{"formula": "In (indium)", "sg": "#141", "expt.": "In (I4/mmm): volume 26.02 Å³/atom (diffraction)", "xc": "PBEsol", "cell volume per atom [Å3/atom]": 26.5}
{"formula": "ScMn4Al8", "sg": "I4/mmm", "xc": "PBEsol", "ΔHf [eV/atom]": -0.35}
{"formula": "B2 Co1 Fe1 Pt2", "sg": "#42", "xc": "PBEsol", "ΔHf [eV/atom]": -0.07}
{"formula": "SnPtS4", "sg": "P2/m", "xc": "HSE06", "theoretical energy band gap [eV]": 1.34}